DFT results

crystal  space group  system  functional  remark  result  measured
Hf2Zr2P4ICl3  -  sheet  MACE-MPA-0+D3(BJ) (machine-learned potential)  -  enthalpy of mixing from the two-dimensional end members HfZrP2Cl2 and HfZrP2I2 of the same structure type 7.660 meV per atom  -
Bi2Sb2S3Te3  -  Ge substituting for Sb (site 1 of 2) in a sheet, 1 in 4  PW91  -  electron work function 5.4 eV  -
Hf2Ta3NbC6  Pm  neutral Hf-on-Ta antisite defect (HfTa) (site 3 of 3), 24-atom cell, from the pure elements  optB88-vdW  doubtful: it includes the strain energy of another functional's geometry  defect formation energy -0.8 eV  -
SiO2  I41/amd  (100)-oriented surface, 7.0 Å film  HSE06@PBE  -  E_vac − E_CBM 2.1 eV  SiO2 (amorphous): electron affinity 0.9 eV (298 K)
WMoSi4  Cmmm  neutral Si-on-Mo antisite defect (SiMo), 48-atom cell  GGA-PBE  -  N(E) within ~0.4 eV of EF 0.248 states/eV per atom  -
Sn3Si2GeO12  P2  -  r²SCAN  doubtful: the cell and its end members may not have kept one structure  ΔH_mix relative to SnSiO4 (P2) and SnGeO4 (P2) 2.744 meV per atom  -
In3GaN4  Cm  (010)-oriented surface, 5.2 Å film  GGA-PBEsol  -  IP 5.3 eV  -
moncheite (PtTe2)  -  (11-20)-oriented surface, 4.1 Å film  GGA-PBEsol  -  electron work function 4.2 eV  PtTe2 (1T, P-3m1): work function 4.65 eV (single crystal, (001) face, ultraviolet photoelectron spectroscopy)
HfTa  R-3m  (11-20)-oriented surface, 6.1 Å film  GGA-PBEsol  -  mean distance to the closest neighbouring atom 2.808 Å; film thickness measured between the outermost atomic centers 4.640 Å; minimum nearest-neighbour distance 2.703 Å  -
In2Ga3AlN6  P3m1  -  GGA-PBEsol  -  isotropic shear modulus μ (Hill approximation) 82.57 GPa; VRH Young's modulus 212.5 GPa; single-crystal elastic constant C11 279.3 GPa; single-crystal elastic constant C12 110.7 GPa  -
ScAuGe  P63mc  (11-20)-oriented surface, 6.5 Å film  rev-vdW-DF2  -  N(E) within ~0.2 eV of EF 0.771 states/eV per atom  -
TiCrC2  R-3m  neutral Ti vacancy defect (VTi), 28-atom cell  r²SCAN  -  N(E) within ~0.4 eV of EF 0.462 states/eV per atom  -
MgCuSn  F-43m  -  GGA-PBE  -  a-axis lattice constant 6.248 Å; ρ 5.627 g/cc; mean distance to the closest neighbouring atom 2.705 Å; minimum nearest-neighbour distance 2.705 Å  a = 6.262 Å (MgAgAs type)
SnGe15  P3m1  neutral Ge vacancy (site 6 of 15), 48-atom cell  GGA-PBE  -  calculated electronic gap between occupied and empty levels 0.000 eV  -
Ga2InN3  R3  As at the N position (AsN) (site 1 of 4), 1 in 12  MACE-MPA-0+D3(BJ) (machine-learned potential)  -  energy of substitution 1.8 eV  -
ScPdZnAl  F-43m  -  DFT-LDA  -  N(E) within ~0.2 eV of EF 0.433 states/eV per atom; mean magnitude of the group velocity on the Fermi surface 5.420 10⁵ m/s  -